| Compound | Symmetry | Case | Functional | Remark | Result | observed |
|---|---|---|---|---|---|---|
| TiNb$_2$TaC$_4$ | P2/m, No. 10 | +1.2% strain applied along the [010] axis | PET-MAD-S 1.6 (machine-learned potential) | without LO-TO splitting | highest zone-center phonon 656 cm-1 | - |
| SnTiO$_3$ | R-3, No. 148 | - | PET-OMat-S (machine-learned potential) | - | volume 15.8 Å³/atom | - |
| CdInGaO$_4$ | Imma, No. 74 | -2.25% (100) biaxial strain | DFT-LDA | - | calculated band gap 0.93 eV | - |
| BAs | - | sheet | PET-OMAD-S (machine-learned potential) | - | mean in-plane Young's modulus of the sheet 111.7 N/m | - |
| AuCo$_4$In$_3$ | P-6m2, No. 187 | under an applied pressure of 2.5 GPa | r2SCAN meta-GGA | - | density of states within about 0.2 eV of the Fermi level 0.854 states/eV per atom; spin polarisation near the Fermi level -63.91 %; largest spin moment on one atom 2.107 μB | - |
| HfSnSi$_2$O$_8$ | P2, No. 3 | +1% (010) biaxial strain | DFT (PBE) | - | energy relative to the unstrained cell 1.522 meV/atom; mean in-plane stress, positive in tension 2.380 GPa | - |
| Sn | Pm-3m | - | DFT-LDA | - | volume 27.0 Å³/atom | Sn (I41/amd): volume = 27.05 Å³/atom (diffraction) |
| hcp Ag | - | -2.4% (0001) biaxial strain | DFT (PBE) | - | volume 17.3 Å³/atom | unstrained Ag (P63/mmc): volume = 17.81 Å³/atom (diffraction) |
| Co$_{16}$GeP$_5$ | P-1, No. 2 | - | DFT (PBE) | - | formation energy -0.34 eV/atom | - |
| rammelsbergite (NiAs2) | Pnnm | +2.4% biaxial strain in the (001) plane | MACE-MPA-0 (machine-learned potential) | - | energy relative to the unstrained cell 7.380 meV/atom; mean in-plane stress, positive in tension 2.733 GPa | - |
| Sc2Mn3O8 | Cmce | - | PBE+U | - | magnetic moment 0.85 μB/atom | - |
| Al | Ia-3, No. 206 | under an applied pressure of 2.5 GPa | DFT (PBE) | - | density of states within about 0.2 eV of the Fermi level 0.642 states/eV per atom | - |
| 3C-SiC | F-43m | - | vdW-DF-cx | - | volume 10.6 Å³/atom | volume = 10.35 Å³/atom (diffraction) |
| Co2HfSi2 | I4/mmm | -3% biaxial strain in the (001) plane | DFT (PBE) | - | density of states within about 0.2 eV of the Fermi level 0.446 states/eV per atom; energy relative to the unstrained cell 28.85 meV/atom; mean in-plane stress, positive in tension -11.88 GPa | - |
| NaCl-type NaI | - | +1.6% (110) biaxial strain | DFT (PBEsol) | - | density 3.738 g/cm³; mean distance to the nearest neighbour 3.203 Å; shortest distance from Na to its first shell of neighbours 3.203 Å; longest distance from Na to its first shell of neighbours 3.247 Å; strain normal to the (110) plane -1.216 % | unstrained NaI (Fm-3m): density = 3.67 g/cm³ |
| CuGaO$_2$ | P4mm, No. 99 | - | PBE+D3(BJ) | - | formation energy -0.71 eV/atom | - |
| Cd$_2$AsCl | R3m, No. 160 | +2.4% (0001) biaxial strain | PET-OMAD-S (machine-learned potential) | - | volume 29.7 Å³/atom | - |
| LaScTa2Se8 | Cm | - | DFT (PBE) | - | formation energy -1.01 eV/atom | - |
| MoReS$_4$ | - | sheet, +3% equibiaxial in-plane strain | DFT (PBE) | - | density of states within about 0.2 eV of the Fermi level 0.497 states/eV per atom; energy relative to the unstrained cell 10.46 meV/atom; mean in-plane stress, positive in tension 1.912 N/m | - |
| MnHgS$_2$ | P3m1, No. 156 | - | MACE-MPA-0 (machine-learned potential) | not the ground state | volume 24.7 Å³/atom | - |
| Mg$_2$InVO$_6$ | Cc, No. 9 | - | r2SCAN meta-GGA | - | lattice constant a 11.05 Å; lattice constant b 7.904 Å; lattice constant c 5.813 Å; density 4.344 g/cm³; mean distance to the nearest neighbour 1.897 Å; β of the conventional cell 110.8 ° | - |
| ordered Mg$_{0.25}$Hg$_{0.5}$Zn$_{0.25}$Te | Pmm2, No. 25 | - | SevenNet-0 (machine-learned potential) | - | bulk modulus 37 GPa | - |
| In$_2$GaN$_3$ | P-3m1, No. 164 | - | PW91 | - | lowest optical phonon at the zone centre (negative if imaginary) 86.93 cm⁻¹ | - |
| Cd2MgS3 | P3m1 | +2.4% biaxial strain in the (0001) plane | PET-OMat-S (machine-learned potential) | - | volume 25.8 Å³/atom | - |